Calculated properties

When IrCuAl$_{6}$ in P$\bar{6}$m2 is calculated with r²SCAN, the cell parameter a is 4.295 angstrom, the c-axis lattice parameter is 7.616 angstrom, the density ρ is 5.700 g cm⁻³, the avg. NN distance r$_{NN}$ is 2.488 angstrom, the minimum distance from Al to its nearest neighbors is 2.480 angstrom and the longest Al–neighbour distance in the first coordination sphere is 2.810 angstrom.
We ran LDA on ordered Ta$_{0.5}$Nb$_{0.5}$C in Pmm2 and found that its density of states within about 0.2 eV of the Fermi energy is 0.780 states/eV per atom and its ⟨v$_{F}$⟩ is 3.674 10⁵ m/s.
When TaVO$_{5}$ in I4mm (on the lattice of TaNbO5) is calculated with AM05 (remark: doubtful: the gap is so narrow that the bands may be crossed or inverted), the computed smallest valence-to-conduction band gap at the same k-point is 0.025 eV.
When Ga3Al3N2P4 in Cm (+0.8% biaxial strain in the (010) plane) is calculated with LDA, the computed bandgap energy is 0.00 eV.
We ran PBE0@PBE on Al5GaP6 in P31m (on the lattice of Al5GaAs6) and found that its computed smallest valence-to-conduction band gap at the same k-point is 3.095 eV.
When tetragonal strontium hafnate is calculated with r²SCAN, the CBM effective mass is 0.64 m₀.
When CdPbAs2 in P-4m2 is calculated with PBE (remark: doubtful), the density of states within about 0.2 eV of the Fermi energy is 0.169 states/eV per atom.
We ran SevenNet-l3i5 (machine-learned potential) on LaScAl2O6 in P4/mmm and found that its elastic tensor component C$_{44}$ is 90.48 GPa, its VRH Poisson's ratio is 0.299, its isotropic aggregate V$_{P}$ is 7.766 km/s, its polycrystalline shear wave velocity is 4.160 km/s and its elastic Debye temperature θ$_{D}$ is 634.2 K.
We ran r²SCAN on a two-dimensional crystal of ordered W$_{0.5}$Mo$_{0.5}$S$_{2}$ (+0.5% biaxial strain in its plane) and found that its electron affinity (EA) is 4.31 eV.
We ran PBEsol on InVC2 in P63mc and found that its hole eff. mass (directional harmonic avg.) is 0.491 m₀.
When ordered Sn$_{0.2}$Si$_{0.8}$C in R3m (+1.2% biaxial strain in the (11-20) plane) is calculated with PBEsol, the cell parameter a is 3.199 angstrom, the c-axis lattice parameter is 39.68 angstrom, the density ρ is 4.159 g cm⁻³, the avg. NN distance r$_{NN}$ is 1.917 angstrom, the minimum distance from Si to its nearest neighbors is 1.866 angstrom and the longest Si–neighbour distance in the first coordination sphere is 1.954 angstrom.
When Ge2BiSbS5 in Cm is calculated with r²SCAN, the minimum distance from Ge to its nearest neighbors is 2.347 angstrom and the longest Ge–neighbour distance in the first coordination sphere is 3.473 angstrom.
When Al$_{3}$V$_{3}$N$_{8}$ in P$\bar{6}$ (+0.75% shear strain between [1-100] and [0001]) is calculated with LDA, the avg. NN distance r$_{NN}$ is 1.767 angstrom, the minimum distance from N to its nearest neighbors is 1.721 angstrom and the longest N–neighbour distance in the first coordination sphere is 1.911 angstrom.
When AuAgIn3 in C2 is calculated with MACE-MPA-0 (machine-learned potential), the K$_{0}$ is 46 GPa.
When InGaPAs in R3m is calculated with PBE, the volume is 25.2 Å^3/atom.
We ran MACE-MPA-0 (machine-learned potential) on cubic tungsten(VI) oxide (-3% uniaxial strain along [110], other dimensions held) (remark: without LO-TO splitting) and found that its maximum zone-center phonon frequency (no LO-TO splitting) is 665 cm-1.
When Ba2ZrMoO6 in Fm-3m is calculated with PW91, the density of states within about 0.2 eV of the Fermi energy is 0.392 states/eV per atom and the spin polarization near E$_{F}$ is 32.96 %.
When pre-perovskite PbTiO3 in I4/m (+3% biaxial strain in the (001) plane) is calculated with PBEsol, the hole eff. mass (directional harmonic avg.) is 1.130 m₀, the elastic strain energy is 5.749 meV atom⁻¹ and the average in-plane stress (tensile positive) is 2.300 GPa.
When VHfSSe$_{3}$ in Pm is calculated with PBE (remark: doubtful: it includes the strain energy of another functional's geometry), the E$_{form}$ is -1.08 eV per atom.
We ran PET-OMat-S (machine-learned potential) on a two-dimensional crystal of Cr$_{2}$PbGeI$_{2}$ (+1% biaxial strain in its plane) and found that its elastic strain energy is 1.136 meV atom⁻¹ and its mean in-plane 2D stress (positive = tensile) is 0.699 N/m.
We ran PET-MAD-S 1.6 (machine-learned potential) on CuTl$_{5}$Se$_{8}$ in P$\bar{4}$2m (remark: without LO-TO splitting) and found that its maximum zone-center phonon frequency (no LO-TO splitting) is 196 cm-1.
When germanium difluoride (GeF$_{2}$) in P2$_{1}$2$_{1}$2$_{1}$ (+1.5% uniaxial strain along [001]) is calculated with rev-vdW-DF2, the longest F–neighbour distance in the first coordination sphere is 1.921 angstrom and the mean strain normal to the load axis is -0.309 %.
We ran PBE on TaVCN in Pmm2 (-0.75% uniaxial strain along [100]) and found that its density of states within about 0.2 eV of the Fermi energy is 0.674 states/eV per atom, its elastic strain energy is 1.329 meV atom⁻¹ and its stress along the uniaxial loading direction (positive for tension) is -5.536 GPa.
When HfWS$_{5}$ in I4mm (at 1 GPa) is calculated with PET-OMAD-S (machine-learned potential), the volume is 33.1 Å^3/atom.
When Pt$_{3}$PdSi$_{4}$ in Pm (+1.5% uniaxial strain along [100], other dimensions held) is calculated with PET-OMAD-S (machine-learned potential), the elastic strain energy is 2.493 meV atom⁻¹ and the stress along the uniaxial loading direction (positive for tension) is 3.533 GPa.
We ran PET-OMAD-S (machine-learned potential) on Be$_{4}$TeO$_{7}$ in F$\bar{4}$3m (-1% biaxial strain in the (111) plane) and found that its volume is 9.3 Å^3/atom. Measurements on unstrained Be4TeO7 (F-43m) find a volume of 9.06 Å³/atom (diffraction).
We ran PBEsol on cupric oxide (CuO) in P6$_{3}$mc and found that its density of states within about 0.2 eV of the Fermi energy is 1.113 states/eV per atom, its ⟨v$_{F}$⟩ is 2.292 10⁵ m/s, its G$_{Hill}$ is 19.73 GPa, its VRH-averaged elastic modulus E is 56.72 GPa, its elastic tensor component C$_{11}$ is 156.4 GPa and its elastic tensor component C$_{12}$ is 129.1 GPa. Experiment gives CuO (C2/c) a shear modulus of 47 GPa (polycrystal, measured elastic data extrapolated to full density) and a Young's modulus of 125 GPa (polycrystal, measured elastic data extrapolated to full density).
We ran PBEsol on Ga$_{7}$N$_{2}$P$_{5}$ in R3m (+1.5% biaxial strain in the (0001) plane) and found that its volume is 17.9 Å^3/atom.
When LaSi2 in I4/mmm is calculated with vdW-DF-cx (remark: doubtful: it includes the strain energy of another functional's geometry), the E$_{form}$ is -0.25 eV per atom. Experimentally, LaSi2 (I41/amd) has a formation enthalpy of -0.642 eV/atom (298 K).
When ordered Sn$_{0.5}$Si$_{0.5}$O$_{2}$ in Cmmm is calculated with PET-MAD-S 1.6 (machine-learned potential) (remark: without LO-TO splitting), the maximum zone-center phonon frequency (no LO-TO splitting) is 851 cm-1.
When a two-dimensional crystal of indium monoselenide (InSe) (+1.6% uniaxial strain in its plane, at right angles to a shortest lattice vector) is calculated with HSE06@PBE, the electron affinity (EA) is 4.43 eV.
We ran vdW-DF on Ge$_{2}$Sb$_{2}$Se$_{2}$Te$_{3}$ in Cm (+1.5% biaxial strain in the (100) plane, other dimensions held) and found that its computed bandgap energy is 0.00 eV.